Computed values

According to DFT-PBE, TiW2Ta2 (space group Cm) (-1.2% uniaxial strain along [001]) has an average volume per atom of 16.9 Å3/atom. Experimentally, NbAs (I41md) has a volume of 17.39 Å³/atom (diffraction). At the PET-OMAD-S (machine-learned potential) level, niobium arsenide (space group P-6m2, hexagonal) shows an average volume per atom of 17.1 Å3/atom. Measurements on unstrained TiAg (P4/mmm) find a volume of 17.17 Å³/atom (diffraction). According to MACE-MPA-0 (machine-learned potential), B11 TiAg (space group P4/nmm, tetragonal) (+1.6% isotropic strain within the (110) plane) has an average volume per atom of 17.7 Å3/atom. As measured, ZrN (Fm-3m) has a volume of 11.99 Å³/atom (diffraction). At the DFT-PBEsol level, rock-salt ZrN (space group Fm-3m) shows an average volume per atom of 11.8 Å3/atom. According to DFT (LDA), GeSiO<sub>4</sub> (space group C2, monoclinic) (-1% isotropic strain within the (001) plane) has an average volume per atom of 14.0 Å3/atom. At the DFT-PBEsol level, ScBi<sub>2</sub>AlO<sub>6</sub> (space group R3, rhombohedral) shows an average volume per atom of 12.2 Å3/atom. According to DFT-r2SCAN, ScInN<sub>2</sub> (space group C2/m, monoclinic) has an average volume per atom of 12.1 Å3/atom. According to AM05, InAl4N5 (space group R-3m) (-1.5% biaxial strain in the (0001) plane) has an average volume per atom of 9.0 Å3/atom.